DFT results

According to HSE06, Sc3ZrAu2 (space group P4/mmm) has an enthalpy of formation of -0.56 eV per atom.
According to r²SCAN, Lu3TlC (space group Pm-3m) has an average volume per atom of 21.6 Å3/atom.
According to r2SCAN+rVV10, C6H12 (space group P21/c) (at 1 gigapascals) has a theoretical E_gap of 7.13 eV.
According to HSE06, Ti2GeN (space group R-3m) has a theoretical E_gap of 0.00 eV.
At the PBEsol level, Pb5SSe2Te2 (space group R3m) shows a ΔE relative to the R-3m ordered structure (29% unlike pairs) of 0.000 meV atom⁻¹.
According to mBEEF, Cu4In2SnSb (space group Pm) has a D(E) averaged from about 0.2 eV below to about 0.2 eV above EF of 0.325 states/eV per atom.
At the r²SCAN level, BaHfAsPO8 (space group Cm) (ε_biax = +1.6% in the (100) plane) shows an average volume per atom of 15.6 Å3/atom.
At the r²SCAN level, Ti6CrAl5 (space group P2/m) shows an average volume per atom of 15.7 Å3/atom.
At the PBEsol level, Sc4RhAu2Ga (space group R-3m) shows an average volume per atom of 18.1 Å3/atom.
At the HSE06 level, Na2SnS2Te (space group Imm2) (on the lattice of Ag2SnS2Te) shows a mean nearest-neighbour distance of 2.479 Å and a mean distance d_avg of the 4 nearest atoms from the Na site of 2.685 Å.
Experiment gives MgTe (P63mc) a volume of 33.00 Å³/atom (diffraction). According to HSE06, wurtzite magnesium telluride (space group P63mc) has an average volume per atom of 33.7 Å3/atom.
According to MN15-L, HfPdNi2Si4 (space group Pm) has a R(589 nm) of 52.29 %, a real refractive index (589 nm) of 3.053, an extinction coefficient κ (λ = 589 nm) of 3.028, a real refractive index (193 nm) of 1.772 and an extinction coefficient κ (λ = 193 nm) of 2.358.
According to revTPSS, ZrMoWO8 (space group Cm) (at 6 gigapascals) has an average volume per atom of 12.9 Å3/atom.
According to vdW-DF, paraelectric lithium tantalate has a hole conductivity effective mass (directional harmonic mean) of 1.748 m_0.
At the r²SCAN level, CdSiSbAs (space group I212121) shows an enthalpy of formation of -0.07 eV per atom.
According to AM05, Pt4Au3Sn (space group I4/mmm) has a theoretical E_gap of 0.00 eV.
According to r²SCAN, Cs3SF (space group Pm-3m) has a hole conductivity effective mass (directional harmonic mean) of 0.956 m_0 and a median of the optical transition energies of 6.863 eV.
At the r2SCAN+rVV10 level, NiTa2Se6 (space group C2/m) (at 0.5 GPa) shows an average volume per atom of 21.5 Å3/atom.
According to SevenNet-l3i5 (machine-learned potential), Ti2V3N5 (space group P-6m2) has an enthalpy of formation of -1.25 eV per atom.
According to HSE06, Cs2PdHgBr6 (space group I4/mmm) has a theoretical E_gap of 2.52 eV.
According to SevenNet-l3i5 (machine-learned potential), ScPt2Co (space group P4/mmm) has a C44 of 83.63 GPa, a VRH Poisson's ratio of 0.343, a vL (polycrystal) of 4.562 km s⁻¹, an aggregate shear-wave velocity VS of 2.229 km s⁻¹ and a Debye temperature (elastic) of 300.8 K.
At the OFR2 level, SnTiMoS6 (space group P3m1) shows a D(E) averaged from about 0.2 eV below to about 0.2 eV above EF of 0.233 states/eV per atom.
At the PBEsol level, Ba2SeH2 (space group I4/mmm) (uniaxial [100] strain of -0.8%) shows an average volume per atom of 23.0 Å3/atom.
According to r2SCAN-L, CaPdO3 (space group P63/mmc) (at 8 gigapascals) has a conduction-band effective mass of 0.87 m_0.